Co6Ag in C2/m, #12 (with the lattice vectors of Co6Cu) was studied in DFT-r2SCAN, where its average nearest-neighbor distance ⟨d_NN⟩ equals 2.397 angstrom and its average Ag-site bond length (12 nearest neighbors) equals 2.560 angstrom. InPSTe2 in Imm2, #44 was studied in DFT (LDA) (remark: doubtful), where its near-Fermi-level density of states (DOS, window half-width ≈ 0.2 eV) equals 0.367 states/eV per atom. pyrite platinum diphosphide was studied in DFT-r2SCAN, where its incompressibility equals 192 GPa. Within DFT-PBEsol, Fe6Si in R-3m, #166 (under 7.5 GPa) is found to have a volumetric strain of -3.023 %. Hf3Zr3NiSb2 in P-62m, #189 was studied in PET-OMat-S (machine-learned potential) (remark: without LO-TO splitting), where its highest-frequency Γ mode without LO–TO splitting equals 205 cm^-1. FeCu in P4/mmm, #123 was studied in DFT-HSE06, where its magnetization M equals 1.51 μ_B/atom. As measured, FeCu (alloy, Fm-3m) has a saturation moment per atom of 1.162 μB (0 K, saturation magnetization). Li3CrO3H3 in R3, #146 was studied in MACE-MPA-0 (machine-learned potential) (remark: without LO-TO splitting), where its highest-frequency Γ mode without LO–TO splitting equals 1450 cm^-1. Within DFT-PBEsol, fcc gold is found to have an atomic volume of 17.0 Å^3/atom. In the lab, it shows a volume of 16.96 Å³/atom (diffraction). LaMn7O12 in Im-3 was studied in MS-PBEl, where its near-Fermi-level density of states (DOS, window half-width ≈ 0.4 eV) equals 0.169 states/eV per atom, its spin polarization near E_F equals 86.80 % and its largest single-site spin moment (m_max) equals 3.877 μ_B. In experiments on LaMn7O12 (C2/m), the ordered moment is 3.86 μB (for Mn, the largest, on the A-site manganese, at 1.5 K, by neutron diffraction, on a powder). Cs2ZrClBr5 in I4mm was studied in DFT-PBEsol, where its ΔE_f equals -1.87 eV/atom. Within DFT-PBEsol, Cu3IrIn8 in Pm-3m is found to have a v_L (polycrystal) of 3.810 km s⁻¹, a polycrystalline transverse sound velocity of 2.003 km s⁻¹ and a Debye temperature (elastic) of 243.1 K. TaW3S5Te3 in P3m1 was studied in r2SCAN+D3(BJ), where its near-Fermi-level density of states (DOS, window half-width ≈ 0.4 eV) equals 0.210 states/eV per atom. Within DFT-r2SCAN, ScTeCl in Pmmn, #59 (remark: doubtful: it includes the strain energy of another functional's geometry) is found to have a ΔE_f of -1.86 eV/atom. Within PET-OMat-S (machine-learned potential), WCu5 in Amm2 (-1.5% biaxial strain in the (100) plane) is found to have a strain energy of 5.982 meV per atom and an average in-plane stress (σ_xx + σ_yy)/2 (tensile > 0) of -5.265 GPa. Within DFT (LDA), thallium hexachlorostannate (Tl2SnCl6) in Fm-3m, #225 is found to have a harmonic average of the effective mass of holes over crystal directions of 0.811 m₀. Be2Ge2P3As in C2, #5 was studied in DFT-HSE06, where its CBM effective mass equals 0.35 m₀. W2Re3S6Se4 in Cm (at 2 GPa) was studied in r2SCAN+D3(BJ), where its calculated electronic band gap equals 0.00 eV. Ca2LaPt2PdGa3 in Amm2, #38 was studied in PET-OMat-S (machine-learned potential), where its incompressibility equals 75 GPa. CdHgZn2Te4 in Aem2, #39 (Cm configuration, 62% heteroatomic pairs) was studied in DFT-r2SCAN, where its ΔE_f equals -0.46 eV/atom. Hg2Be4SeTe5 in P3m1 was studied in DFT-PBEsol, where its density ρ equals 6.376 g/cm3, its average nearest-neighbor distance ⟨d_NN⟩ equals 2.465 angstrom, its unit-cell parameter a equals 4.100 angstrom, its lattice constant c equals 20.65 angstrom and its average Be-site bond length (4 nearest neighbors) equals 2.450 angstrom. Within r2SCAN+rVV10, C4H9PO4Se in Pc (at 4 GPa) is found to have a calculated electronic band gap of 4.00 eV. WNi3 in Pmmn, #59 was studied in EAM (force field) (remark: doubtful: it relaxed to a cell whose proportions differ from the given one's by over 8%), where its atomic volume equals 11.9 Å^3/atom. Within DFT-PBEsol, MnPtAu2 in P4/mmm, #123 (remark: not the ground state) is found to have a magnetization M of 1.20 μ_B/atom. Within PET-OMAD-S (machine-learned potential), SrRu2O6 in P-31m, #162 is found to have a C44 of 37.37 GPa, a VRH Poisson's ratio of 0.323, a v_L (polycrystal) of 5.330 km s⁻¹, a polycrystalline transverse sound velocity of 2.725 km s⁻¹ and a Debye temperature (elastic) of 382.1 K.